First-principles data

* NbP2 (C2/m), -1% biaxial strain in the (001) plane: HSEsol ΔE vs. the undeformed cell 3.331 meV per atom, average in-plane stress (tensile positive) -3.504 GPa
* GaO8P2Rb3 (C2/m, no. 12): r²SCANh computed direct band gap 6.236 eV
* AsMgSbSr2 (Cmc21, no. 36): PET-OMat-S (machine-learned potential) Hill-averaged shear modulus GH 22.40 GPa, VRH Young's modulus 55.53 GPa, highest Γ-point phonon frequency of the simulation cell 245.7 cm^-1, formation energy referenced to the Cmc21 phases of Sr2MgSb2 and Sr2MgAs2 -2.053 meV per atom, νH 0.239, longitudinal sound velocity vl (polycrystalline) 3.988 km s⁻¹
* AuPrSn (P63mc, no. 186): HSE06 density of electronic states g(E) within roughly 0.2 eV on either side of the Fermi level 0.103 states/eV per atom, spin polarization around the Fermi energy 70.26 %, maximum atom-resolved spin moment 2.013 μ_B
* CuRh2Zr (Fm-3m, no. 225), keeping the NbRh2Cu lattice: r²SCAN-L computed band gap Eg 0.00 eV
* CaGa2Ru (P4/mmm, no. 123): HSE12+SOC density of electronic states g(E) within roughly 0.2 eV on either side of the Fermi level 0.260 states/eV per atom, mean carrier speed at the Fermi energy 7.214 10⁵ m/s
* Au2SnGeBr6 (R-3): PBEsol ΔEf -0.44 eV atom⁻¹
* rock-salt InP, biaxial ε∥ = -1%, (110) plane: GFN1-xTB (tight binding) (remark: without LO-TO splitting) maximum zone-center phonon frequency (no LO-TO splitting) 259 cm^-1 [measured: unstrained InP (zinc blende (B3), F-43m): highest zone-centre phonon 306.9 cm⁻¹ (confocal micro-Raman)]
* ordered Ge0.5Si0.5C (P-6m2, no. 187), uniaxially strained by +0.5% along [1-100]: r²SCAN+D3(BJ) (remark: without LO-TO splitting) maximum zone-center phonon frequency (no LO-TO splitting) 933 cm^-1
* ordered In0.75Al0.25N (P-43m, no. 215), biaxial ε∥ = -1%, (001) plane: GFN1-xTB (tight binding) ΔE vs. the undeformed cell 1.054 meV per atom, average in-plane stress (tensile positive) -1.067 GPa
* Mg5S3Se2 (Cm), +2.4% biaxial strain in the (001) plane: HSE06 computed direct band gap 3.855 eV
* BaZrO3 (R-3c): DD-r²SCANH computed band gap Eg 5.47 eV [measured: BaZrO3 (perovskite, Pm-3m): band gap 5.0 eV (powder, optical spectroscopy)]
* Ba3BeN2O (P4/mmm): HSE06 average electron effective mass 0.50 m_0
* Hf2PdSi2 (Immm, no. 71), under 1.5 GPa: PBEsol density of electronic states g(E) within roughly 0.2 eV on either side of the Fermi level 0.532 states/eV per atom
* Mg5S4Te (I-4m2), +2% biaxial strain in the (001) plane: SG4 ΔE vs. the undeformed cell 1.917 meV per atom, average in-plane stress (tensile positive) 0.606 GPa
* MgSSe2TeZn3 (Pmm2, no. 25): GLLB-SC (remark: doubtful) harmonic mean of the directional hole effective masses 0.601 m_0
* TaSi2 (Fddd), +2.25% shear strain between [100] and [001]: PBEsol lowest zone-center optical phonon frequency (negative if imaginary) 144.1 cm^-1
* Br3CsPb (R-3c, no. 167): PBEsol volume 39.4 Å³ per atom [measured: Br3CsPb (Pnma): volume 39.66 Å³/atom (293 K, diffraction)]
* HfTi2AlB (P4/mmm): r²SCAN+SOC volume 16.5 Å³ per atom
* LaNbO4 (I41/a), -0.8% biaxial strain in the (001) plane: MACE-MPA-0 (machine-learned potential) volume 14.4 Å³ per atom [measured: unstrained LaNbO4 (C2/c): volume 13.95 Å³/atom (diffraction)]
* Br3CsK2 (I4/mmm, no. 139): r2SCAN (remark: without LO-TO splitting) maximum zone-center phonon frequency (no LO-TO splitting) 118 cm^-1
* ordered Sn0.1Ge0.3Si0.6 (Imm2, no. 44), (100) in-plane biaxial strain of +3%, no out-of-plane cell relaxation: BEEF-vdW ΔE vs. the undeformed cell 21.37 meV per atom, average in-plane stress (tensile positive) 4.769 GPa
* Al2CuPd (P4/mmm, no. 123): HSE06 Debye temperature from elastic constants 395.3 K
* CRb (P-62m, no. 189): AM05 volume 27.7 Å³ per atom